Ti$_{4}$MgO$_{9}$ [C2/m, no. 12] was studied in DFT-r2SCAN, where its V/N equals 10.0 Å3/atom.

Fe$_{3}$Cu$_{2}$S$_{10}$ [P1, no. 1] was studied in DFT-r2SCAN, where its V/N equals 14.3 Å3/atom.

Pd5AlP [P4/mmm] was studied in DFT-r2SCAN, where its V/N equals 14.7 Å3/atom.

When IrCa4O6 (R-3c) is measured, the volume is 12.59 Å³/atom (293 K, diffraction). Within DFT-r2SCAN, IrCa$_{4}$O$_{6}$ [R$\bar{3}$c, no. 167] is found to have a V/N of 12.7 Å3/atom.

Zr2SeS5 [Pm] was studied in r2SCAN+rVV10, where its V/N equals 21.6 Å3/atom.

Bi2MgSnO6 [R3] was studied in r2SCAN+rVV10, where its V/N equals 13.1 Å3/atom.

Within DFT-r2SCAN, BaSr5O6 [C2/m] is found to have a V/N of 17.9 Å3/atom.

In$_{3}$CuSe$_{5}$ [C222$_{1}$, no. 20] was studied in DFT-r2SCAN, where its V/N equals 27.2 Å3/atom.

SnSc$_{2}$Te [R$\bar{3}$m, no. 166] was studied in DFT-r2SCAN, where its V/N equals 25.8 Å3/atom.

Bi$_{4}$Ti$_{4}$Hf [I4/m, no. 87] (no spin) was studied in DFT-r2SCAN, where its V/N equals 23.9 Å3/atom.

WBiSbO$_{6}$ [C2, no. 5] was studied in DFT-r2SCAN, where its V/N equals 14.1 Å3/atom.

Ru$_{2}$NdB$_{2}$ [Fddd, no. 70] was studied in DFT-r2SCAN, where its V/N equals 14.8 Å3/atom.